According to r2SCAN, FeVO3 [C2/m, no. 12] has a net magnetic moment of 0.60 μB per atom. In the lab, FeVO3 (phase not stated) shows a saturation moment per atom of 0.03 μB (4.2 K, at 11 kG, weak net moment, vibrating coil magnetometer).

According to r2SCAN, RbMnZrF7 [Cmcm, no. 63] has a density of 4.01 g/cm³, an energy above competing phases of -6 meV/atom and a cohesive energy of 5.14 eV/atom.

According to r2SCAN, Mg2AlSi2N5 [Cm, no. 8] (spin-paired calculation) has a computed band gap of 4.43 eV.

According to PBE, double perovskite Sr2CoReO6 has a volume of 12.5 Å³ per atom. When it is measured, the volume is 12.30 Å³/atom (diffraction).

At the r2SCAN+rVV10 level, Cs2NiP2 [Cmcm] shows a formation energy of -0.61 eV per atom.

At the r2SCAN level, NaBF4 [P21/m, no. 11] shows a computed band gap of 8.94 eV.

At the r2SCAN level, UTaN2 [P63/mmc, no. 194] shows a largest atomic moment of 1.76 μB, a magnetisation of 0.00 T, a size of the spin polarisation at Fermi level of 0.0 % and a lead of parallel spins over the best other order of -37 meV per magnetic atom.

At the r2SCAN+U level, K2NiIO6 [P1, no. 1] shows a density of 4.17 g/cm³ and an energy above competing phases of 32 meV/atom.